{"compound": "rhombohedral KBe₂BO₃F₂", "space_group": "No. 167", "system": "under uniaxial strain of +2.4% in the [0001] direction", "experiment": "unstrained KBe2BO3F2 (R32): optical gap 8.45 eV (UV absorption edge)", "method": "HSE06+D3(BJ)", "calculated band gap [eV]": 7.90}
{"compound": "rutile tin dioxide", "space_group": "No. 136", "experiment": "band gap 3.6 eV (n-type)", "method": "HSE06 hybrid DFT", "calculated band gap [eV]": 2.37}
{"compound": "orthorhombic HInO₂", "space_group": "No. 31", "system": "biaxial ε_∥ = -2.4%, (001) plane", "experiment": "HInO2 (Pmn21): optical gap 3.7 eV (at an unstated temperature, by diffuse reflectance, on a powder)", "method": "PBE0@PBE", "calculated band gap [eV]": 4.12}
{"compound": "BaZrNi10", "space_group": "P6/mmm", "system": "-1% biaxial strain in the (0001) plane", "method": "DFT (PBE)", "calculated band gap [eV]": 0.00}
{"compound": "rhombohedral ordered Ba₀.₅Sr₀.₅O", "space_group": "No. 166", "system": "P2/m configuration", "method": "DFT (PBEsol)", "calculated band gap [eV]": 2.44}
{"compound": "rhombohedral ScBiMn₂O₆", "space_group": "No. 146", "system": "ε = +3.6% along [0001], all other strain components zero", "method": "DFT (PBEsol)", "remark": "doubtful: the gap is so narrow that the bands may be crossed or inverted", "calculated band gap [eV]": 0.11}
{"compound": "perovskite potassium magnesium fluoride", "space_group": "No. 221", "system": "biaxial ε_∥ = +1%, (001) plane", "method": "DFT (PBE)", "calculated band gap [eV]": 7.19}
{"compound": "hexagonal CdS (cadmium sulfide)", "space_group": "No. 186", "system": "1 GPa", "experiment": "CdS (wurtzite, zincblende) at ambient pressure: band gap 2.42 eV (300 K, direct)", "method": "HSE06@PBE", "calculated band gap [eV]": 1.99}
{"compound": "tetragonal ordered NaTa₀.₅Nb₀.₅O₃", "space_group": "No. 123", "method": "DFT (PBE)", "calculated band gap [eV]": 1.67}
{"compound": "rhombohedral PbSnSeTe", "space_group": "No. 160", "system": "biaxially strained by -3.6% in the (0001) plane, cell otherwise fixed", "method": "DFT-LDA", "remark": "doubtful: so small a gap may close between the k-points", "calculated band gap [eV]": 0.02}
{"compound": "Ga5Al3P4As4", "space_group": "R3m", "system": "+2% biaxial strain in the (10-10) plane", "method": "PBEsol+D3(BJ)", "calculated band gap [eV]": 0.79}
{"compound": "alpha-germanium", "method": "r²SCAN+D3(BJ)", "calculated band gap [eV]": 0.48}
{"compound": "rhombohedral ordered CdAl₀.₅In₁.₅O₄", "space_group": "No. 166", "method": "HSE06@PBE", "calculated band gap [eV]": 2.47}
{"compound": "PtAg3", "space_group": "P2/m", "method": "LAK", "calculated band gap [eV]": 0.00}
{"compound": "monoclinic ordered Ge₀.₇₅Si₀.₂₅O₂", "space_group": "No. 10", "system": "biaxial ε_∥ = +0.8%, (010) plane", "method": "HSE06@PBE", "calculated band gap [eV]": 3.89}
{"compound": "Nb4TaVC2N4", "space_group": "Cm", "system": "+1% uniaxial strain along [100]", "method": "r2SCAN meta-GGA", "calculated band gap [eV]": 0.00}
{"compound": "rhombohedral TiNbC₂", "space_group": "No. 166", "system": "under +5.4% shear between [1-100] and [11-20]", "method": "r2SCAN meta-GGA", "calculated band gap [eV]": 0.00}
{"compound": "monoclinic SiO₂ (silica)", "space_group": "No. 9", "experiment": "SiO2 (hexagonal, P3121): band gap 8.9 eV (direct)", "method": "HSE06@PBE", "calculated band gap [eV]": 7.42}
{"compound": "WMoS2Se2", "space_group": "Pm", "experiment": "WMoS2Se2 (alloy, P63/mmc): optical gap 1.74 eV (nanostructure, UV-Vis absorbance)", "method": "PBE0", "calculated band gap [eV]": 1.98}
{"compound": "cubic Mn₃ZnN", "space_group": "No. 221", "system": "with the lattice vectors of Ni₃ZnN", "method": "revPBE", "calculated band gap [eV]": 0.00}
{"compound": "LuAl2GaO6", "space_group": "R3", "method": "DFT (PBEsol)", "remark": "doubtful", "calculated band gap [eV]": 4.16}
{"compound": "PbZnSeTe", "space_group": "Pmm2", "system": "on the lattice of CdZnSeTe", "method": "HSE06 hybrid DFT", "calculated band gap [eV]": 0.00}
{"compound": "CrTe₂ (chromium ditelluride)", "system": "nanosheet", "method": "RPBE", "calculated band gap [eV]": 0.00}
{"compound": "ZrV3Si2Ge2", "space_group": "Pm", "system": "on the lattice of ZrTi3Si2Ge2", "method": "DFT (PBEsol)", "calculated band gap [eV]": 0.00}